First-principles data

At the N12 level, neutral interstitial lutetium (Lu_i) in lutetium fluoride (No. 221) (32-atom cell, Lu-rich) (remark: doubtful: it includes the strain energy of another functional's geometry) shows a formation energy of 5.0 eV.

According to DFT (r2SCAN), substitutional nitrogen on the oxygen site (N_O) (next to 2 Ir and 1 Ru) in RuIrO4 (No. 65) (1 in 16) has a lattice constant a of 6.345 Å, a lattice constant b of 6.344 Å, a lattice constant c of 3.134 Å, a mean distance from the doped site to its 3 nearest neighbours of 1.909 Å and a change in volume per atom of 0.111 %.

At the hybrid DFT (HSE06) level, a (10-10)-oriented surface of Ba3Se2Po (No. 164) (12.3 Å film) shows a surface energy of 0.8 J/m².

At the hybrid DFT (HSE06) level, substitutional arsenic on the nitrogen site (As_N) in hexagonal tricobalt nitride (1 in 6) (remark: doubtful: it includes the strain energy of another functional's geometry) shows a substitution energy of -1.1 eV.

According to rVV10, a neutral sulfur antisite on the tin site (S_Sn) (site 2 of 4) in Sn4S3Se2Te3 (No. 156) (36-atom cell, from the pure elements) has a formation energy of 1.1 eV.

At the BEEF-vdW level, a (100)-oriented surface of LaPtAlSi2 (No. 107) (10.9 Å film) shows a work function of 4.0 eV.

At the DFT-PBEsol level, a neutral magnesium antisite on the yttrium site (Mg_Y) in Mg4YPt2 (No. 136) (28-atom cell) shows a density of states within about 0.4 eV of the Fermi level of 0.465 states/eV per atom.

According to PET-OMat-S (machine-learned potential), Bi substituting for Si (site 6 of 7) in Si7C3Ge4 (P1) (1 in 14) has a substitution energy of 1.9 eV.

According to hybrid DFT (HSE06), a (10-10)-oriented surface of Hf2Mn3Ge (No. 194) (8.5 Å film) has a net magnetic moment of 1.5 μB per atom.

According to HSE06+D3(BJ), substitutional phosphorus on the tellurium site (P_Te) (4-fold site) in PdTe4 (No. 53) (1 in 32) has a density of states within about 0.4 eV of the Fermi level of 0.388 states/eV per atom.

According to hybrid DFT (HSE06), strontium zinc oxide (No. 152) has a volume of 15 Å³ per atom. Experimentally, SrZnO2 (Pnma) has a volume of 13.90 Å³/atom (diffraction).

According to DFT-PBEsol, a (100)-oriented surface of NbFeNiGa (No. 119) (5.8 Å film) has a work function of 4.3 eV.